Calculated properties

BN, sheet / DFT (PBEsol) / unit cell dimension a: 2.504 Å / mean nearest-neighbour (NN) spacing: 1.446 Å / height difference Δz between the highest and lowest atoms: 0.000 Å
NaCu7O4 (C2/m) / DFT (PBE) / unit cell dimension a: 6.337 Å / b-axis length: 6.045 Å / c lattice constant: 8.886 Å / volumetric mass density: 5.206 g/cm3 / mean nearest-neighbour (NN) spacing: 1.885 Å / angle between the a and c axes of the conventional cell: 94.67 deg
ordered In0.2Ga0.8As0.4Sb0.6 (I-4m2), +2.4% biaxial strain in the (001) plane / DFT (PBEsol) / unit cell dimension a: 4.368 Å / c lattice constant: 29.27 Å / volumetric mass density: 5.407 g/cm3 / mean nearest-neighbour (NN) spacing: 2.598 Å / smallest first-neighbour distance of gallium: 2.543 Å / longest Ga–neighbour distance in the first coordination sphere: 2.649 Å
AlInO3 (Pm-3m), at 2 GPa / DFT (PBEsol) / unit cell dimension a: 3.665 Å / volumetric mass density: 6.400 g/cm3 / mean nearest-neighbour (NN) spacing: 1.984 Å / smallest first-neighbour distance of oxygen: 1.833 Å / longest O–neighbour distance in the first coordination sphere: 1.833 Å / volume change: -0.978 %
CdHg2S3 (Cm), -3% biaxial strain in the (100) plane / DFT (PBEsol) / unit cell dimension a: 7.357 Å / b-axis length: 12.08 Å / c lattice constant: 6.971 Å / volumetric mass density: 6.892 g/cm3 / mean nearest-neighbour (NN) spacing: 2.503 Å / smallest first-neighbour distance of sulfur: 2.499 Å
D022 TaAl3 (I4/mmm), -1% uniaxial strain along [001] / DFT (PBE) / unit cell dimension a: 3.868 Å / c lattice constant: 8.488 Å / volumetric mass density: 6.849 g/cm3 / mean nearest-neighbour (NN) spacing: 2.735 Å / smallest first-neighbour distance of aluminum: 2.735 Å / longest Al–neighbour distance in the first coordination sphere: 2.871 Å [observed: unstrained TaAl3 (I4/mmm): density 7.02 g/cm³ (given as specific gravity); unstrained TaAl3 (TiAl3 type (DO22), I4/mmm): a = 3.85 Å]
RhHfGe (P-62m), at 4 GPa / r2SCAN meta-GGA / unit cell dimension a: 6.525 Å / c lattice constant: 3.888 Å / volumetric mass density: 12.30 g/cm3 / mean nearest-neighbour (NN) spacing: 2.587 Å / smallest first-neighbour distance of germanium: 2.500 Å / longest Ge–neighbour distance in the first coordination sphere: 2.777 Å [observed: RhHfGe (P-62m) at ambient pressure: a = 6.591, c = 3.882 Å (X-ray powder diffraction)]
In2Ga2SbBi3 (Pm), -3.6% biaxial strain in the (001) plane / DFT (PBEsol) / unit cell dimension a: 4.578 Å / b-axis length: 4.616 Å / c lattice constant: 9.981 Å / volumetric mass density: 8.799 g/cm3 / mean nearest-neighbour (NN) spacing: 2.957 Å / smallest first-neighbour distance of gallium: 2.882 Å
SnSi2 (I-4m2) / DFT (PBE) / unit cell dimension a: 4.139 Å / c lattice constant: 17.63 Å / volumetric mass density: 3.845 g/cm3 / mean nearest-neighbour (NN) spacing: 2.512 Å / smallest separation between any tin atom and another atom: 2.589 Å
ordered Ga0.5Al0.5As (P3m1), -1.6% biaxial strain in the (0001) plane / DFT (PBEsol) / unit cell dimension a: 3.947 Å / c lattice constant: 6.652 Å / volumetric mass density: 4.563 g/cm3 / mean nearest-neighbour (NN) spacing: 2.435 Å / smallest first-neighbour distance of gallium: 2.439 Å / longest Ga–neighbour distance in the first coordination sphere: 2.465 Å
willemite-II silicon nitride, +1% biaxial strain in the (111) plane / DFT (PBE) / unit cell dimension a: 6.523 Å / volumetric mass density: 3.358 g/cm3 / mean nearest-neighbour (NN) spacing: 1.761 Å / smallest first-neighbour distance of nitrogen: 1.760 Å / longest N–neighbour distance in the first coordination sphere: 1.770 Å / out-of-plane strain normal to (111): -0.408 % [observed: unstrained Si3N4 (phase not stated): density 3.2 g/cm³ (fiber)]
Pd5PtGe3 (Amm2), +3% biaxial strain in the (001) plane / DFT (PBEsol) / unit cell dimension a: 3.590 Å / b-axis length: 11.86 Å / c lattice constant: 6.403 Å / volumetric mass density: 11.52 g/cm3 / mean nearest-neighbour (NN) spacing: 2.498 Å / smallest first-neighbour distance of germanium: 2.429 Å
NaH4N3C3O4 (P-1), -2% uniaxial strain along [001] / PBE+D3(BJ) / unit cell dimension a: 3.603 Å / b-axis length: 9.228 Å / c lattice constant: 8.985 Å / volumetric mass density: 1.903 g/cm3 / mean nearest-neighbour (NN) spacing: 1.223 Å / smallest first-neighbour distance of oxygen: 0.987 Å [observed: NaH4N3C3O4 (P-1): a = 3.597, b = 9.126, c = 9.234 Å (on the paper's own axes)]
PbHgNa2Li4 (P4/mmm), +1.6% biaxial strain in the (001) plane / DFT (PBEsol) / unit cell dimension a: 5.051 Å / c lattice constant: 6.619 Å / volumetric mass density: 4.735 g/cm3 / mean nearest-neighbour (NN) spacing: 3.010 Å / smallest first-neighbour distance of lead: 3.000 Å / longest Pb–neighbour distance in the first coordination sphere: 3.571 Å
CdHgSSe (P3m1), -2% biaxial strain in the (0001) plane / DFT (PBEsol) / unit cell dimension a: 4.153 Å / c lattice constant: 7.038 Å / volumetric mass density: 6.698 g/cm3 / mean nearest-neighbour (NN) spacing: 2.547 Å / smallest first-neighbour distance of cadmium: 2.519 Å / longest Cd–neighbour distance in the first coordination sphere: 2.602 Å
ordered Mg0.5Cd0.5SnO3 (R3) / DFT (PBEsol) / unit cell dimension a: 5.398 Å / c lattice constant: 14.43 Å / volumetric mass density: 6.434 g/cm3 / mean nearest-neighbour (NN) spacing: 2.071 Å / smallest first-neighbour distance of magnesium: 2.083 Å / longest Mg–neighbour distance in the first coordination sphere: 2.197 Å